{"formula": "sulfur", "sg": "P3221", "case": "+1.5% biaxial strain in the (0001) plane", "xc": "rev-vdW-DF2", "lowest zone-center optical phonon frequency (negative if imaginary) [cm⁻¹]": 18.54}
{"formula": "zinc-blende HgSe", "sg": "F-43m", "case": "+1.2% biaxial strain in the (111) plane", "xc": "Stillinger-Weber (force field)", "lowest zone-center optical phonon frequency (negative if imaginary) [cm⁻¹]": 212.5}
{"formula": "Pb2SbBr", "sg": "P3m1", "xc": "DFT (PBEsol)", "lowest zone-center optical phonon frequency (negative if imaginary) [cm⁻¹]": 50.44}
{"formula": "Pb2HfTiO6", "sg": "R3m", "xc": "SevenNet-l3i5 (machine-learned potential)", "lowest zone-center optical phonon frequency (negative if imaginary) [cm⁻¹]": -51.73}
{"formula": "Cd2ZnCl6", "case": "freestanding sheet, +1.2% biaxial strain in its plane", "xc": "SevenNet-0 (machine-learned potential)", "lowest zone-center optical phonon frequency (negative if imaginary) [cm⁻¹]": 39.41}
{"formula": "Ni3Ag2Cu3In4", "sg": "P3m1", "xc": "MACE-MPA-0 (machine-learned potential)", "lowest zone-center optical phonon frequency (negative if imaginary) [cm⁻¹]": 13.88}
{"formula": "HfTa3Si4", "sg": "Pmma", "xc": "MACE-MPA-0 (machine-learned potential)", "lowest zone-center optical phonon frequency (negative if imaginary) [cm⁻¹]": -71.85}
{"formula": "α-alane (aluminum hydride)", "xc": "DFT (r2SCAN)", "lowest zone-center optical phonon frequency (negative if imaginary) [cm⁻¹]": 324.1}
{"formula": "Fe4Co3Pt", "sg": "Cmmm", "xc": "EAM (force field)", "lowest zone-center optical phonon frequency (negative if imaginary) [cm⁻¹]": 110.2}
{"formula": "ordered Hg0.5Zn0.5S", "sg": "P63mc", "xc": "MACE-MPA-0+D3(BJ) (machine-learned potential)", "lowest zone-center optical phonon frequency (negative if imaginary) [cm⁻¹]": 25.53}
{"formula": "CaCdZn6S8", "sg": "P-42m", "xc": "PBE+D3(BJ)", "lowest zone-center optical phonon frequency (negative if imaginary) [cm⁻¹]": 48.56}
{"formula": "4H-zinc sulfide", "case": "+1.5% biaxial strain in the (0001) plane, other dimensions held", "xc": "DFT (PBEsol)", "lowest zone-center optical phonon frequency (negative if imaginary) [cm⁻¹]": 53.61, "relative permittivity εr (electronic contribution, averaged over directions)": 6.045, "directionally averaged long-wavelength refractive index": 2.459, "lab value": "unstrained ZnS (phase not stated): electronic permittivity = 5.13, refractive index = 2.356 (298 K)"}
{"formula": "BaFe2ZrO6", "sg": "P4/mmm", "xc": "MACE-MPA-0 (machine-learned potential)", "lowest zone-center optical phonon frequency (negative if imaginary) [cm⁻¹]": -221.5}
{"formula": "KNbO3", "sg": "P4mm", "case": "-2.4% biaxial strain in the (001) plane", "xc": "PBE+D3(BJ)", "remark": "doubtful: it relaxed to a cell whose proportions differ from the given one's by over 8%", "lowest zone-center optical phonon frequency (negative if imaginary) [cm⁻¹]": 136.0, "relative permittivity εr (electronic contribution, averaged over directions)": 5.078, "directionally averaged long-wavelength refractive index": 2.253, "birefringence Δn (ne − no)": -0.314, "lab value": "unstrained KNbO3 (Amm2): electronic permittivity = 4.69, refractive index = 2.2 (single crystal, at 633 nm), size of the birefringence = 0.1478 (single crystal)"}
{"formula": "GaAl2N3", "sg": "Cmc21", "case": "on the lattice of InAl2N3", "xc": "DFT (PBE)", "lowest zone-center optical phonon frequency (negative if imaginary) [cm⁻¹]": 171.0, "relative permittivity εr (electronic contribution, averaged over directions)": 5.301, "directionally averaged long-wavelength refractive index": 2.302, "lab value": "GaAl2N3 (alloy, P63mc): refractive index = 2.176 (film, in the basal plane, prism coupling at 632.8 nm)"}
{"formula": "indium monotelluride", "sg": "P63/mmc", "case": "-1.2% biaxial strain in the (0001) plane", "xc": "PBE+D3", "lowest zone-center optical phonon frequency (negative if imaginary) [cm⁻¹]": 21.44}